InCuSeS (C2), P1 order with 50% unlike pairs; HISS; computed E$_{gap}$: 0.4 eV; vs lab value: InCuSeS (I-42d): band gap 1.25 eV (powder, diffuse reflectance)
Na$_{3}$PSe$_{4}$ (Pmn2$_{1}$), on the lattice of Ag3PSe4; HLE17; computed E$_{gap}$: 1.7 eV
rock-salt HgTe, at 2 GPa; hybrid DFT (HSE06); computed E$_{gap}$: 0.0 eV; vs lab value: HgTe (F-43m) at ambient pressure: band gap 0 eV (a semimetal, at an unstated temperature)
CdSiN$_{2}$ (I$\bar{4}$2d); DD-r2SCANH; computed E$_{gap}$: 3.5 eV
VHf$_{3}$C$_{3}$N (Cm), on the lattice of Ti3VC3N; PBEsol+DMFT; computed E$_{gap}$: 0.0 eV
IrAl$_{3}$O (R$\bar{3}$c); OFR2; computed E$_{gap}$: 0.0 eV
C$_{8}$H$_{12}$O$_{4}$ (P$\bar{1}$), at 8 GPa; DFT (LDA); computed E$_{gap}$: 2.9 eV
Ni$_{2}$La$_{2}$O$_{5}$ (C2/c), at 6 GPa; hybrid DFT (HSE06); computed E$_{gap}$: 2.0 eV
PdFe$_{7}$ (I4/mmm), on the lattice of Fe7Ni; hybrid DFT (HSE06); computed E$_{gap}$: 0.0 eV
LaScNb2Si2 (Ima2), on the lattice of LuScNb2Si2; hybrid DFT (HSE06); computed E$_{gap}$: 0.0 eV
La$_{2}$Mg (I4/mmm), at 4.5 GPa; hybrid DFT (HSE06); computed E$_{gap}$: 0.0 eV
Mo2VSe2Te4 (P3m1), +2% biaxial strain in the (0001) plane, other dimensions held; hybrid DFT (HSE06); computed E$_{gap}$: 0.0 eV
ordered Cd$_{0.8}$Zn$_{0.2}$S$_{0.8}$Te$_{0.2}$ (Imm2); hybrid DFT (HSE06); computed E$_{gap}$: 1.4 eV
nitronium nitrate (N$_{2}$O$_{5}$) (P6$_{3}$/mmc); DD-RSH-CAM; computed E$_{gap}$: 6.0 eV
Al$_{4}$AgPt$_{2}$Ir (Pmmm); hybrid DFT (HSE06); computed E$_{gap}$: 0.0 eV
ordered K$_{1.75}$Li$_{1.25}$SbO$_{4}$ (P2); DFT-PBEsol; computed E$_{gap}$: 2.3 eV